[PET-OMAD-S (machine-learned potential)] MgLaAg2 (R-3m): lowest optical-branch frequency at the BZ center (negative for an imaginary mode) = 83.58 cm-1
[r²SCAN] Zn3SbI3 (Pm): lowest optical-branch frequency at the BZ center (negative for an imaginary mode) = 33.60 cm-1, ⟨ε∞⟩ = 5.692, mean long-wavelength refractive index = 2.386
[SevenNet-0 (machine-learned potential)] PdNiAgSn (I-4m2) (remark: doubtful: it relaxed to a cell whose proportions differ from the given one's by over 8%): lowest optical-branch frequency at the BZ center (negative for an imaginary mode) = 84.05 cm-1
[HSE] NaBiF4 (P4/mmm): volume per atom = 14.4 A^3/atom
[GGA-PBEsol] Na3HgF6 (R3), at 12 GPa: volume per atom = 11.8 A^3/atom
[SevenNet-l3i5 (machine-learned potential)] Sr2RuGa (R3m) (remark: without LO-TO splitting): top zone-centre optical mode = 266 cm-1
[GGA-PBEsol] zinc-blende PbSe: volume per atom = 39.1 A^3/atom [observed: PbSe (Fm-3m): volume = 28.45 Å³/atom (120 K, diffraction)]
[BLYP] YTlPbI6 (P312): elastic stiffness c33 = 10.90 GPa, elastic stiffness c44 = 3.78 GPa, isotropic Poisson ratio (VRH) = 0.332, polycrystalline longitudinal sound velocity = 1.870 km/s, transverse sound velocity vt of the polycrystalline aggregate = 0.937 km/s, ΘD (elastic) = 83.70 K